Computed values

- UPt4B (space group P6/mmm), +1.5% (11-20) biaxial strain, out-of-plane dimension fixed: HISS computed band gap 0.0 eV
- AgInSe2 (space group P42/m), -0.5% uniaxial strain along [100]: r2SCAN volume 33 Å³ per atom; vs measured: unstrained AgInSe2 (I-42d): volume 27.00 Å³/atom (diffraction)
- La3RuSn (space group Pm-3m): vdW-DF-cx Poisson's ratio (Hill average) 0.283, longitudinal speed of sound in a polycrystal 3.828 km/s, transverse speed of sound in a polycrystal 2.107 km/s, elastic Debye temperature 221.3 K
- Al4As3N (space group Pm-3m): HSE06 density of states within about 0.2 eV of the Fermi level 0.193 states/eV per atom
- Hf2MoSe4Te2 (space group P-6m2): r2SCAN+rVV10 formation energy -1.0 eV per atom
- Sr2ZrTiO6 (space group P4/mmm): TM volume 13 Å³ per atom
- Mg2BeCd3Te6 (space group P3m1), (0001) in-plane biaxial strain of -0.5%: r2SCANh computed smallest direct gap 2.128 eV
- Ag2Cu2Al (space group Imm2), uniaxial [100] strain of -3%: SG4 computed band gap 0.0 eV
- Ni2AgSn4 (space group R-3m): r2SCAN density of states within about 0.2 eV of the Fermi level 0.332 states/eV per atom
- La2RuAlO6 (space group R-3): PBEsol volume 11 Å³ per atom
- CaAl2ZrO6 (space group R32): QSGW+BSE binding energy of the lowest direct exciton 0.690 eV, energy of the lowest bright exciton 6.068 eV, refractive index at 589 nm with excitons 1.976
- ZrNb2Ti3Ge2Si (space group Amm2), (010) in-plane biaxial strain of -1.2%: PET-OMat-S (machine-learned potential) energy relative to the unstrained cell 4.061 meV/atom, mean in-plane stress, positive in tension -3.328 GPa